First-principles data

[TM] Ag5Sn2 (P-1), biaxial ε∥ = -0.8%, (010) plane: D(E) averaged from about 0.2 eV below to about 0.2 eV above EF = 0.327 states/eV per atom
[r2SCAN+D3(BJ)] ZrGeO4 (P4/nbm), biaxial ε∥ = -1%, (001) plane: electron effective mass m* = 1.11 m0
[OFR2] AuSnBi (P3m1): V/N = 26 A^3/atom
[WC] K2TlAs (Amm2): formation energy per atom = -0.3 eV per atom
[evGW0@r2SCAN] SrLa2SnO6 (R-3): theoretical min. direct gap = 6.440 eV
[WC] Ni3AgIn5 (I-4m2) (remark: doubtful: it includes the strain energy of another functional's geometry): formation energy per atom = -0.1 eV per atom
[AM05] Sc2AsSb (P63/mmc): D(E) averaged from about 0.2 eV below to about 0.2 eV above EF = 0.280 states/eV per atom
[DD-r2SCANH] C5H8Se3 (C2/c): theoretical min. direct gap = 4.016 eV
[TM] Mg2GaAl2 (P2/m) (remark: doubtful: it includes the strain energy of another functional's geometry): formation energy per atom = 0.0 eV per atom
[TM] BaCuZn2 (Cmcm), uniaxial strain ∥ [100]: +0.75%: D(E) averaged from about 0.2 eV below to about 0.2 eV above EF = 0.517 states/eV per atom
[SOGGA] Ba2CaRuSe6 (I4/m), -2.4% biaxial strain in the (001) plane: net magnetization = 0.0 μB per atom
[PBEsol] Ba2Nb5O9 (P4/mmm), biaxial ε∥ = +3%, (001) plane: V/N = 14 A^3/atom [measured: unstrained Ba2Nb5O9 (P4/mmm): volume 13.29 Å³/atom (diffraction)]
[r²SCAN] La2AsBi (R-3m): a-axis lattice constant = 4.527 Å, c = 22.40 Å, ρ_calc = 7.038 g/cm^3, mean nearest-neighbour (NN) spacing = 3.173 Å
[PBEsol] ZrCo2Zn (Fm-3m): D(E) averaged from about 0.2 eV below to about 0.2 eV above EF = 0.351 states/eV per atom, Fermi-surface average of vF = 3.412 10⁵ m/s, GH = 76.59 GPa, isotropic Young's modulus in the Voigt–Reuss–Hill (VRH) scheme = 201.3 GPa, stiffness matrix element C11 = 251.4 GPa, stiffness matrix element C12 = 144.8 GPa
[r²SCAN] BaSrGa2F10 (Imm2): formation energy per atom = -3.4 eV per atom
[r²SCAN] U2Ta (I4/mmm): ρ_calc = 18.45 g/cm^3, mean nearest-neighbour (NN) spacing = 2.862 Å, a-axis lattice constant = 3.455 Å, c = 9.908 Å, mean bond length between the Ta site and its 14 nearest neighbours = 3.177 Å